Task: estimate the r²SCAN result for Ni3 Pt1 Si5 (space group P3m1, No. 156).
Answer: lattice constant a 3.745 angstrom and unit-cell edge length c 9.890 angstrom

Q: What does r²SCAN give for Bi substituting for Sb (Bi_Sb) in Mg3 Pd4 Sb1 (space group R-3m, No. 166) (1 in every 4 substituted)?
A: The lattice constant a is 4.535 angstrom, the unit-cell edge length c is 22.29 angstrom, the mean distance between the dopant and its 8 nearest neighbours is 2.867 angstrom and the relative change in mean atomic volume is 1.023 %.

Q: What does HSE give for Ge1 Si5 (space group P2/c, No. 13)?
A: The lattice constant a is 5.476 angstrom, the lattice parameter b is 5.476 angstrom, the unit-cell edge length c is 8.656 angstrom, the ρ_calc is 2.874 g cm⁻³, the mean nearest-neighbor separation is 2.363 angstrom and the β (conventional cell) is 108.4 deg.

Q: What does r²SCAN give for In substituting for Ag (In_Ag) in orthorhombic AgAlO2 (1 in every 8 substituted)?
A: The lattice constant a is 5.390 angstrom, the lattice parameter b is 7.021 angstrom, the unit-cell edge length c is 5.461 angstrom, the mean distance between the dopant and its 4 nearest neighbours is 2.461 angstrom and the relative change in mean atomic volume is 1.447 %.

Task: estimate the r²SCAN result for Ge7 Si2 Sn3 (space group P3m1, No. 156).
Answer: lattice constant a 4.112 angstrom and unit-cell edge length c 20.65 angstrom

Q: What does r²SCAN give for Na substituting for Ta (Na_Ta) in A15 Ta3Au (space group Pm-3n, No. 223) (1 in every 24 substituted)?
A: The lattice constant a is 5.212 angstrom, the mean distance between the dopant and its 14 nearest neighbours is 3.046 angstrom and the relative change in mean atomic volume is 0.096 %.

Experiment gives YbNiSb (F-43m) a = 6.238 Å (diffraction).
Task: estimate the GGA-PBEsol result for YbNiSb half-Heusler.
Answer: lattice constant a 6.261 angstrom

Q: What does r²SCAN give for I substituting for Te (I_Te) in Sc7 Te1 (space group Cmcm, No. 63) (1 in every 4 substituted)?
A: The lattice constant a is 3.599 angstrom, the lattice parameter b is 11.59 angstrom, the unit-cell edge length c is 18.71 angstrom, the mean distance between the dopant and its 11 nearest neighbours is 3.166 angstrom and the relative change in mean atomic volume is 0.049 %.

Task: estimate the r²SCAN+D3(BJ) result for Cl substituting for Se (Cl_Se) (site 1 of 2) in 3R-InSe (1 in every 14 substituted).
Answer: lattice constant a 4.036 angstrom, unit-cell edge length c 25.25 angstrom, mean distance between the dopant and its 3 nearest neighbours 2.721 angstrom and relative change in mean atomic volume 0.510 %

Q: What does r²SCAN give for Pt4 W1 (space group I4/m, No. 87)?
A: The lattice constant a is 6.251 angstrom, the unit-cell edge length c is 3.909 angstrom, the ρ_calc is 20.96 g cm⁻³, the mean nearest-neighbor separation is 2.744 angstrom and the average distance d_avg from W to the 12 nearest atoms is 2.771 angstrom.

Q: What does r²SCAN give for Hf substituting for Pd (Hf_Pd) (site 1 of 3) in Pd1 Se1 (space group P42/m, No. 84) (1 in every 16 substituted)?
A: The lattice constant a is 6.815 angstrom, the unit-cell edge length c is 6.983 angstrom, the mean distance between the dopant and its 4 nearest neighbours is 2.662 angstrom and the relative change in mean atomic volume is 1.104 %.

Task: estimate the r²SCAN result for Ge substituting for Si (Ge_Si) in Co1 Mn2 Si1 (space group Pmmm, No. 47) (1 in every 8 substituted) (remark: doubtful).
Answer: lattice constant a 2.904 angstrom, lattice parameter b 3.917 angstrom, unit-cell edge length c 3.997 angstrom, mean distance between the dopant and its 8 nearest neighbours 2.479 angstrom and relative change in mean atomic volume 1.299 %

Task: estimate the r²SCAN+rVV10 result for Se substituting for Bi (Se_Bi) in α-Bi2Te3 (dopant: Se, 7.14%).
Answer: lattice constant a 4.391 angstrom, unit-cell edge length c 31.34 angstrom, mean distance between the dopant and its 6 nearest neighbours 3.317 angstrom and relative change in mean atomic volume -0.234 %

Task: estimate the GGA-PBEsol result for Cr substituting for Nb (Cr_Nb) in Co2 Nb1 (space group Fd-3m, No. 227) (1 in every 8 substituted).
Answer: lattice constant a 6.619 angstrom, mean distance between the dopant and its 16 nearest neighbours 2.740 angstrom and relative change in mean atomic volume -1.179 %

Task: estimate the r²SCAN result for Cd6S5Se (space group P1).
Answer: lattice constant a 4.196 angstrom, lattice parameter b 6.824 angstrom and unit-cell edge length c 11.10 angstrom

Q: What does r²SCAN give for As1 Cu3 Pd4 (space group I4/mmm, No. 139)?
A: The lattice constant a is 4.392 angstrom and the unit-cell edge length c is 11.33 angstrom.

Q: What does GGA-PBEsol give for La3Fe2Sn7 (space group P2/m)?
A: The lattice constant a is 4.620 angstrom, the lattice parameter b is 4.616 angstrom and the unit-cell edge length c is 13.81 angstrom.

Q: What does HSE give for O6 Th1 Ti1 Zr1 (space group Cm, No. 8)?
A: The lattice constant a is 10.26 angstrom, the lattice parameter b is 3.889 angstrom and the unit-cell edge length c is 7.132 angstrom.

Task: estimate the r²SCAN result for P substituting for N (P_N) in As3 Ga4 N1 (space group Pm, No. 6) (1 in every 4 substituted).
Answer: lattice constant a 6.302 angstrom, lattice parameter b 3.834 angstrom, unit-cell edge length c 6.649 angstrom, mean distance between the dopant and its 4 nearest neighbours 2.410 angstrom and relative change in mean atomic volume 3.041 %

Q: What does r²SCAN give for As1 Co1 Sc2 (space group Amm2, No. 38)?
A: The lattice constant a is 3.883 angstrom, the lattice parameter b is 3.596 angstrom and the unit-cell edge length c is 9.922 angstrom.

Q: What does GGA-PBEsol give for a (101) thin film of Ga10 La2 Pd1 (thickness t ≈ 13 Å (ordered-cell indices))?
A: The lattice constant a is 4.378 angstrom, the lattice parameter b is 26.29 angstrom, the mean nearest-neighbor separation is 2.632 angstrom and the thickness excluding van der Waals radii is 12.35 angstrom.

Q: What does rVV10 give for Cu substituting for Zr in 1T-ZrTe2 (space group P-3m1) (1 in 9)?
A: The lattice constant a is 4.008 angstrom, the unit-cell edge length c is 6.657 angstrom, the mean distance between the dopant and its 6 nearest neighbours is 2.915 angstrom and the relative change in mean atomic volume is -1.153 %.

Task: estimate the r²SCAN result for Zn substituting for In (Zn_In) in In1 S2 Sc1 (space group R-3m, No. 166) (1 in every 7 substituted).
Answer: lattice constant a 3.748 angstrom, unit-cell edge length c 22.00 angstrom and relative change in mean atomic volume -1.812 %

Experimentally, MoO3 (P21/m) has a = 3.954, b = 3.687, c = 7.095 Å (on the paper's own axes).
Task: estimate the r²SCAN+rVV10 result for MoO3-II.
Answer: lattice constant a 3.906 angstrom, lattice parameter b 3.677 angstrom and unit-cell edge length c 7.072 angstrom